First-principles data

## tetragonal SiS2 (I-42d)
r²SCAN results
lattice constant a: 5.543 Å
lattice constant c: 8.697 Å
density: 2.292 g/cm³
mean distance to the nearest neighbour: 2.136 Å
shortest distance from Si to its first shell of neighbours: 2.136 Å
longest distance from Si to its first shell of neighbours: 2.136 Å
observed: a = 5.42, c = 8.718 Å (diffraction); SiS2 (orthorhombic, Ibam): density 2.02 g/cm³

## Li3Na3TePo2 (#44), uniaxially strained by +2.25% along [001]
r²SCAN results
lattice constant a: 4.973 Å
lattice constant b: 14.90 Å
lattice constant c: 7.230 Å
density: 3.938 g/cm³
mean distance to the nearest neighbour: 3.045 Å
shortest distance from Na to its first shell of neighbours: 3.037 Å

## In2LaNaI6 (#146)
r²SCAN results
lattice constant a: 8.544 Å
lattice constant c: 21.60 Å
density: 4.207 g/cm³
mean distance to the nearest neighbour: 3.235 Å

## CdPtSn2O6 (Cmmm), +0.75% uniaxial strain along [001]
r²SCAN results
lattice constant a: 7.478 Å
lattice constant b: 10.33 Å
lattice constant c: 3.271 Å
density: 8.421 g/cm³
mean distance to the nearest neighbour: 2.065 Å
shortest distance from O to its first shell of neighbours: 2.003 Å

## Se (#12)
r2SCAN+D3(BJ) results
lattice constant a: 11.37 Å
lattice constant b: 8.040 Å
lattice constant c: 5.605 Å
density: 4.522 g/cm³
mean distance to the nearest neighbour: 2.159 Å
β of the conventional cell: 115.1 °
observed: Se (phase not stated): density 4.8 g/cm³ (given as specific gravity)

## PbCsBr3 (#167), (0001) in-plane biaxial strain of -1.5%
HSE06 results
lattice constant a: 8.329 Å
lattice constant c: 20.55 Å
density: 4.679 g/cm³
mean distance to the nearest neighbour: 3.128 Å
shortest distance from Pb to its first shell of neighbours: 2.995 Å
longest distance from Pb to its first shell of neighbours: 2.995 Å
observed: unstrained PbCsBr3 (orthorhombic, Pnma): density 4.86 g/cm³

## VTiCN (R3m), at 7.5 GPa
r²SCAN results
lattice constant a: 2.940 Å
lattice constant c: 14.49 Å
density: 5.735 g/cm³
mean distance to the nearest neighbour: 2.067 Å

## ZnCd5Se2Te4 (#156)
r²SCAN results
lattice constant a: 4.483 Å
lattice constant c: 22.02 Å
density: 5.616 g/cm³
mean distance to the nearest neighbour: 2.701 Å

## BiSbTe3 (#10), under 1.5 GPa pressure
r2SCAN+D3(BJ) results
lattice constant a: 7.457 Å
lattice constant b: 4.292 Å
lattice constant c: 10.45 Å
density: 7.299 g/cm³
mean distance to the nearest neighbour: 3.029 Å
shortest distance from Te to its first shell of neighbours: 2.976 Å

## Sn2OFBr (#67)
r²SCAN results
lattice constant a: 5.683 Å
lattice constant b: 12.61 Å
lattice constant c: 5.716 Å
density: 5.712 g/cm³
mean distance to the nearest neighbour: 2.487 Å

## BiMgRb (#129)
HSE06 results
lattice constant a: 4.977 Å
lattice constant c: 8.738 Å
density: 4.891 g/cm³
mean distance to the nearest neighbour: 3.260 Å
shortest distance from Rb to its first shell of neighbours: 3.770 Å
longest distance from Rb to its first shell of neighbours: 4.015 Å

## NiCa4 (#221)
r²SCAN results
lattice constant a: 5.579 Å
density: 2.095 g/cm³
mean distance to the nearest neighbour: 3.020 Å

## AlGaB2N4 (#38), (001) in-plane biaxial strain of -1.6%
r²SCAN results
lattice constant a: 2.768 Å
lattice constant b: 5.531 Å
lattice constant c: 8.432 Å
density: 4.486 g/cm³
mean distance to the nearest neighbour: 1.682 Å
shortest distance from Al to its first shell of neighbours: 1.839 Å

## TaTi7C4 (#160)
r²SCAN results
lattice constant a: 6.111 Å
lattice constant c: 14.93 Å
density: 5.821 g/cm³
mean distance to the nearest neighbour: 2.101 Å

## ordered Mg0.25Zn0.75O (#38)
r²SCAN results
lattice constant a: 3.259 Å
lattice constant b: 7.785 Å
lattice constant c: 7.776 Å
density: 4.788 g/cm³
mean distance to the nearest neighbour: 1.941 Å

## WC-type MoN (#187)
r²SCAN results
lattice constant a: 2.861 Å
lattice constant c: 2.842 Å
density: 9.062 g/cm³
mean distance to the nearest neighbour: 2.179 Å
observed: a = 2.86, c = 2.804 Å (WC type); MoN (hexagonal): density 9.18 g/cm³ (theoretical (full) density)

## A15 AuV3
r²SCAN results
lattice constant a: 4.845 Å
density: 10.22 g/cm³
mean distance to the nearest neighbour: 2.494 Å
mean distance from Au to its 12 nearest neighbours: 2.708 Å
observed: a = 4.883 Å (A15)

## ordered WGe0.5Si1.5 (#129)
r²SCAN results
lattice constant a: 4.583 Å
lattice constant c: 7.893 Å
density: 10.51 g/cm³
mean distance to the nearest neighbour: 2.601 Å

## TaMn4Ru (F-43m), +1% biaxial strain in the (111) plane
r²SCAN results
lattice constant a: 6.656 Å
density: 11.30 g/cm³
mean distance to the nearest neighbour: 2.450 Å
shortest distance from Mn to its first shell of neighbours: 2.308 Å
longest distance from Mn to its first shell of neighbours: 2.386 Å
strain normal to the (111) plane: -0.803 %

## GaAlIn2S4 (#8), (010) in-plane biaxial strain of +1%
r²SCAN results
lattice constant a: 11.10 Å
lattice constant b: 6.851 Å
lattice constant c: 6.170 Å
density: 3.866 g/cm³
mean distance to the nearest neighbour: 2.403 Å
shortest distance from S to its first shell of neighbours: 2.232 Å

## V2GaC (P63/mmc)
r²SCAN results
lattice constant a: 2.917 Å
lattice constant c: 12.79 Å
density: 6.471 g/cm³
mean distance to the nearest neighbour: 2.180 Å
shortest distance from V to its first shell of neighbours: 2.010 Å
longest distance from V to its first shell of neighbours: 2.010 Å
observed: a = 2.93, c = 12.84 Å (MAX phase), density 6.39 g/cm³ (theoretical density from lattice parameters)

## Ru2DyP2 (#139)
PBEsol results
lattice constant a: 4.010 Å
lattice constant c: 9.479 Å
density: 9.296 g/cm³
mean distance to the nearest neighbour: 2.478 Å

## Zn5Se3STe (#8), (001) in-plane biaxial strain of +2%
r²SCAN results
lattice constant a: 21.37 Å
lattice constant b: 4.116 Å
lattice constant c: 5.560 Å
density: 5.103 g/cm³
mean distance to the nearest neighbour: 2.439 Å
shortest distance from S to its first shell of neighbours: 2.362 Å

## ordered Rb0.5Li0.5Br (#71), under 4.5 GPa pressure
r²SCAN results
lattice constant a: 4.038 Å
lattice constant b: 7.003 Å
lattice constant c: 14.97 Å
density: 3.958 g/cm³
mean distance to the nearest neighbour: 2.614 Å
shortest distance from Br to its first shell of neighbours: 2.387 Å